r²SCAN gives Zr-site Ta (TaZr) in ZrTiSi4 (zirconium titanium silicide) (F222, orthorhombic) (1 in 6) an a of 4.929 Å, a lattice parameter b of 8.459 Å, a unit-cell parameter c of 8.728 Å, a mean distance between the dopant and its 10 nearest neighbours of 2.713 Å and a change in cell volume per atom of -1.298 %.
r²SCAN gives the (010) surface plane of La2GaAl2As (lanthanum gallium aluminum arsenide) (Imm2, orthorhombic) (6.5 Å film) an electron work function of 3.21 eV.
PBE+D3(BJ) gives WMoTe4 (tungsten molybdenum telluride) (Pm, monoclinic) an a of 6.296 Å, a lattice parameter b of 3.484 Å, a unit-cell parameter c of 13.41 Å, a ρ of 8.938 g/cm3, a mean distance to the closest neighbouring atom of 2.738 Å and a ∠(a, c) of the conventional cell of 93.78 °.
PET-OMAD-S (machine-learned potential) predicts that HgLi3 (Fm-3m) has an average volume per atom of 16.8 Å3/atom. In the lab, HgLi3 (Fm-3m) shows a volume of 17.65 Å³/atom (diffraction).
PBE gives a (001)-oriented intermetallic AuGa surface (Pnma, orthorhombic) (12.9 Å film) a surface energy σ of 0.79 J/m2.
PBEsol gives a (110)-oriented intermetallic Au3CuIn2 surface (P4mm, tetragonal) (10.0 Å film) a surface energy σ of 0.58 J/m2.
PBE+D3 gives the (11-20) surface of CdHgSSe (R3m) (8.5 Å film) a surface energy σ of 0.43 J/m2.
PET-OMAD-S (machine-learned potential) predicts that Cs3KPd2Cl8 (cesium potassium palladium chloride) (Fmmm, orthorhombic) has a heat of formation of -1.44 eV/atom.
PBEsol gives the (010) surface plane of InGaAl2N4 (indium gallium aluminum nitride) (Cm, monoclinic) (6.4 Å film) an E_vac − E_CBM of 4.07 eV.
WC predicts that TiVO4 (P-421m) has a magnetic moment of 0.17 μB per atom.
r²SCAN predicts that Ta substituting for Mo (next to 6 Mo and 2 Ti) in Ti2Mo5 (Fmmm) (20% Ta) has a near-Fermi-level density of states (DOS, window half-width ≈ 0.4 eV) of 0.900 states/eV per atom.
r²SCAN+rVV10 predicts that Pt-site Sb (SbPt) (next to 2 S and 4 Se) in Pt2SSe3 (Pm, monoclinic) (25% Sb) has a near-Fermi-level density of states (DOS, window half-width ≈ 0.4 eV) of 0.346 states/eV per atom.